BaGaGeH (P3m1, no. 156) was studied in r²SCAN, where its volume equals 21.4 Å³/atom.

MoWC2 (P-3m1) was studied in GGA-PBEsol, where its volume equals 10.3 Å³/atom.

GaBP2 (P-4m2) was studied in r²SCAN, where its volume equals 15.8 Å³/atom.

In experiments on PdS (P42/m), the volume is 17.07 Å³/atom (diffraction). PdS (P4₂/mmc, no. 131) was studied in GGA-PBEsol, where its volume equals 18.5 Å³/atom.

Within GGA-PBE, Zr₂NbCN₂ (P3m1, no. 156) is found to have a volume of 11.9 Å³/atom.

In the lab, CdTe (F-43m) at ambient pressure shows a volume of 34.01 Å³/atom (diffraction). Within GGA-PBE, CdTe (at 3 GPa) is found to have a volume of 33.8 Å³/atom.

Measurements on CaF2 (Fm-3m) find a volume of 13.58 Å³/atom (diffraction). CaF2 (Fm-3m) was studied in SCAN, where its volume equals 13.3 Å³/atom.

PdRuGe (F4̄3m, no. 216) was studied in GGA-PBEsol, where its volume equals 15.6 Å³/atom.